Calculated properties

C1 Ga1 Mn3 [Pm-3m, cubic] / DFT-r2SCAN / net spin moment: 0.00 μB per atom [expt.: saturation moment per atom = 0.6622 μB (powder, in a saturating field, 4.2 K, high-field magnetisation)]
BeZnSi2As4 [I-4], In on Si's site / a hydrogen-like model (on r2SCAN's band mass) (remark: a hydrogen-like estimate) / E_A − E_V: 0.05 eV / energy separation between the deepest defect level and the nearest band edge: 0.05 eV
Cu2 Se3 Sn1 Te1 Zn1 [Cm, monoclinic] / HSE06 with spin-orbit coupling where it matters, at 300 K / HSE06 density-of-states hole mass m_dh: 0.42 m_0
Ba3Ga4O9 [P-1] / DFT-r2SCAN (remark: no self-trapped carrier was found) / electron self-trapping energy: 0.00 eV
N3 Sc2 Ti2 (201) [C2/m, monoclinic] / DFT-r2SCAN / electron work function: 3.41 eV
F2 La2 O1 Se1 [R-3m, rhombohedral] / DFT-r2SCAN / atomic volume: 18.5 Å3/atom
Ba1 O6 Te1 Zr1 [P-31c, trigonal] / DFT-r2SCAN / rigidity modulus: 38 GPa / Young's modulus E: 100 GPa
FeB-type HfB (001) [Pnma, orthorhombic] / DFT-r2SCAN / electron work function: 3.37 eV
Ba1 Ga1 Nd1 O4 [P2_12_12_1, orthorhombic] / HSE06 with spin-orbit coupling where it matters, over all directions (remark: without spin-orbit coupling) / electron effective mass: 0.54 m_0
cubic SrF2 [Fm-3m], (111) surface / r2SCAN+U+rVV10 / surface formation energy: 0.54 J/m2 [expt.: surface energy = 0.42 J/m² (single crystal, (111) face, cleavage)]
Ca7 O32 Ra1 Zr12 [Cm, monoclinic] / DFT-r2SCAN / bulk modulus: 116 GPa
Ag4 O4 Si1 [P4_2/n, tetragonal] / DFT-r2SCAN / atomic volume: 14.5 Å3/atom [expt.: volume = 14.75 Å³/atom (diffraction)]
Ba3 Hf2 Se7 [I4/mmm, tetragonal] / DFT-HSE06 / computed E_g: 1.02 eV
Hg1 Mg2 Te3 [Imm2, orthorhombic] / r2SCAN+rVV10 / net spin moment: 0.00 μB per atom
O8 Pb2 Ti3 [C2/m, monoclinic] / HSE06+D3 / computed E_g^dir: 3.03 eV / computed SOC-corrected band gap: 2.73 eV / mass density: 6.55 g/cm^3 / ΔE vs. competing phases: 38 meV/atom
N4 Ta2 Y1 [Cmcm, orthorhombic], dilute solid solution of chromium / DFT-r2SCAN / chromium heat of solution: -0.77 eV / enthalpy of solution of Cr at saturation: -0.08 eV / misfit volume of Cr: -2.6 Å^3
chalcopyrite MgSnAs2 / HSEsol / atomic volume: 27.0 Å3/atom
Li2BeGeO4 [I-4], (100) surface / DFT-r2SCAN / E_vac − E_VBM: 7.54 eV
Cu2 Hg1 In2 S5 [C222_1, orthorhombic] / r2SCAN+rVV10 / bulk modulus: 73 GPa
CrAl3 [I4/mmm] / DFT-r2SCAN / computed E_g: 0.00 eV
As4 La3 Pd4 [Immm, orthorhombic] / DFT-r2SCAN / mass density: 8.11 g/cm^3 / ΔE vs. competing phases: 35 meV/atom / atomisation energy per atom: 4.80 eV atom⁻¹ / total density of states (TDOS) at E_F: 0.35 per eV per atom
Br2 Cl1 Rb3 (110) [P4/mmm, tetragonal] / band alignment in G0W0 (on r2SCAN's bands) / ionisation energy of the most stable surface (G₀W₀): 7.62 eV / electron affinity χ at the G_0W_0 level: 0.40 eV
Ga1 Sb3 Sn1 Zn1 (015) [Imm2, orthorhombic] / r2SCAN+rVV10 / surface formation energy: 0.64 J/m2
β-ThNi2P2 / DFT-r2SCAN / atomic volume: 15.1 Å3/atom
BaSeO4 [I41/a] / DFT-r2SCAN / bulk modulus: 66 GPa
spinel ZnFe2O4 / DFT-r2SCAN / bulk modulus: 183 GPa [expt.: bulk modulus = 180 GPa (franklinite, spinel, 298 K, isothermal, K' fixed at 4, high-pressure X-ray diffraction)]
monoclinic GeAs / optB86b-vdW / interlayer slip barrier per unit area: 4.82 meV/Å^2 / sliding energy barrier (higher value if there are two interlayer gaps): 4.82 meV/Å^2
La3 Sn1 [Pm-3m, cubic] / DFT-r2SCAN / atomic volume: 32.1 Å3/atom [expt.: volume = 33.65 Å³/atom (diffraction)]
Ag2 Al1 In1 Se2 Te2 (20-1) [C2, monoclinic] / r2SCAN+rVV10 / surface formation energy: 0.66 J/m2
Pt4 Sb4 Zr3 [I-42m, tetragonal] / DFT-r2SCAN / ΔH_f: -1.02 eV atom⁻¹
Ga6 Ge5 [R-3c, rhombohedral] / DFT-r2SCAN / atomic volume: 20.2 Å3/atom
Gd1 Li1 S2 (0001) [R-3m, rhombohedral] / DFT-r2SCAN / surface formation energy: 0.36 J/m2